DFT results

Within GGA-PBEsol, Sc2PBi (R-3m) is found to have a bulk modulus of 82 GPa. Within SevenNet-0 (machine-learned potential), LaGa4Al (Cmcm) is found to have a bulk modulus of 59 GPa. Within GGA-PBEsol, MnFe4Ni5 (P4/m) is found to have a bulk modulus of 180 GPa. Within GGA-PBEsol, SrCaO2 (I41/amd) is found to have a bulk modulus of 103 GPa. Within PET-OMat-S (machine-learned potential), MgAgP (F-43m) is found to have a bulk modulus of 56 GPa. Ag4ZnIn2 (C2/m) was studied in GGA-PBEsol, where its bulk modulus equals 87 GPa. Within GGA-PBEsol, nickel(II) tungstate (P21/c) is found to have a bulk modulus of 197 GPa. Experiment gives NiWO4 (monoclinic wolframite, P2/c) a bulk modulus of 137 GPa (powder, high-pressure synchrotron XRD). Within PET-OMat-S (machine-learned potential), Au3Sn2Ge2 (C2/m) is found to have a bulk modulus of 60 GPa. BNbO4 (F-43m) was studied in GGA-PBEsol, where its bulk modulus equals 133 GPa. Y8CuAu5Zn2 (I4/mmm) was studied in MACE-MPA-0 (machine-learned potential), where its bulk modulus equals 74 GPa. CaPd12Sn3 (P4/mmm) was studied in HSE06, where its bulk modulus equals 141 GPa. Ba4Mg4PbGe3 (I4mm) was studied in PET-OMAD-S (machine-learned potential), where its bulk modulus equals 31 GPa.